DFT results

Crystal & Space group & Case & lab value & Functional & Remark & Electron affinity [eV] \\
\hline
Cd$_2$ZnS$_3$ & P3m1, #156 & (11$\bar{2}$0) surface plane, 6.1 Å film & - & PBE+D3(BJ) & - & 4.02 \\
ScSbSeTe2 & - & sheet & - & DFT-r2SCAN & doubtful & 3.28 \\
In3GaTe4 & I-42m & (100) surface, 8.3 Å film & - & DFT-PBEsol & - & 4.54 \\
Na$_2$Zn$_2$S$_3$ & P2$_1$/c, #14 & (010) surface plane, 10.6 Å film & - & DFT-PBEsol & - & 2.65 \\
dibarium silicide (Ba$_2$Si) & Fm$\bar{3}$m, #225 & (111) surface plane, 9.3 Å film & - & DFT-PBEsol & - & 1.87 \\
As & - & (11-20) film, about 10 Å thick, with Sb for the outermost As & - & r2SCAN+rVV10 & - & 3.98 \\
Cs$_3$HBr$_2$ & P$\bar{6}$m2, #187 & (11$\bar{2}$0) surface plane, 9.8 Å film & - & DFT-PBE & - & 1.28 \\
gallium nitride (GaN) & - & (10$\bar{1}$0) surface plane, 11.0 Å film & electron affinity 4.06 eV ((10-10) face, scanning tunnelling spectroscopy in vacuum) & DFT-r2SCAN & - & 3.88 \\
tetragonal zirconium dioxide & - & (100) surface plane, 14.3 Å film & ZrO2 (phase not stated): electron affinity 2.4 eV & PBE0@PBE & - & 1.17 \\
cuprite (copper(I) oxide) & - & (111) surface plane, 9.9 Å film & Cu2O (cuprite, Pn-3m): electron affinity 3.3 eV (approximate) & DFT-PBE & - & 4.36 \\
Si$_5$C$_3$Ge$_2$ & C2, #5 & (100) surface plane, 15.3 Å film & - & LAK & - & 4.22 \\
orthorhombic indium monosulfide & - & (001) surface plane, 5.9 Å film & - & PBE+D4 & - & 4.67 \\
gallium selenide (GaSe) & - & 2D slab, under +2% of biaxial strain in its plane & - & DFT-r2SCAN & - & 3.88 \\
In$_3$NAs$_2$ & P3m1, #156 & (11$\bar{2}$0) surface plane, 8.1 Å film & - & r2SCAN+D3(BJ) & - & 4.49 \\
MgCd2Te3 & P3m1 & (11-20) surface, 4.6 Å film & - & DFT-HSE06 & - & 3.11 \\
RbYS$_2$ & R$\bar{3}$m, #166 & (11$\bar{2}$0) surface plane, 4.1 Å film & - & DFT-PBE & - & 2.21 \\